Calculated properties

silver in Fm-3m
functional: r²SCAN
V/N: 17.3 A^3/atom
lab value: volume 17.05 Å³/atom (293 K, diffraction)

(11-20) A7 antimony surface, film thickness 8.8 Å
functional: WC
remark: doubtful: it includes the strain energy of another functional's geometry
E_surf: 0.44 J m-2

ScInAl4N6 in Cm
functional: DFT-LDA
conduction-band effective mass: 0.31 m_0

ordered In0.5Ga0.5Sb0.5P0.5 in Cm
functional: DFT-LDA
remark: doubtful: it includes the strain energy of another functional's geometry
ΔH_mix relative to InGaSb2 (P3m1) and InGaP2 (P3m1): 2.832 meV/atom

(11-20) MgBe3O4 surface in P3m1, film thickness 5.7 Å
functional: HSE06@PBE
IP: 7.56 eV

(100) TiNbB2 surface in Pmn21, film thickness 6.2 Å
functional: GGA-PBE
near-Fermi-level density of states (DOS, window half-width ≈ 0.2 eV): 0.593 states/eV per atom

PtCu3 in Pm-3m
functional: optB88-vdW
remark: doubtful
average band velocity magnitude at EF: 5.580 10⁵ m/s

TiSe2O6 in P21/c, Sb substituting for Ti, 1 in 4
functional: PET-OMat-S (machine-learned potential)
substitutional energy: 5.31 eV

ordered Ba0.5Sr0.5Zr0.5Ti0.5O3 in F-43m, neutral Zr_{Ba} center, supercell of 40 atoms
functional: r²SCAN
average outward displacement of the defect's nearest neighbors: -0.106 angstrom
largest displacement magnitude among host-lattice atoms: 0.106 angstrom

(110) cubic aluminum nitride surface in F-43m, film thickness 15.5 Å
functional: HSE
calculated direct band gap: 4.232 eV
lab value: AlN (F-43m): smallest direct gap 5.93 eV (film, spectroscopic ellipsometry)

Ag2VAlO4 in P-3m1, neutral Va_{Ag} center, vs. pure elements, 32 atoms/cell
functional: GGA-PBE
ΔEf: -0.34 eV

gallium selenide, free-standing 2D crystal
functional: GGA-PBE
mean nearest-neighbour distance: 2.480 angstrom
z_max − z_min of the atomic positions: 5.313 angstrom
unit cell dimension a: 3.822 angstrom
unit-cell parameter b: 22.53 angstrom
mean Se–neighbor distance (3 nearest neighbors): 2.508 angstrom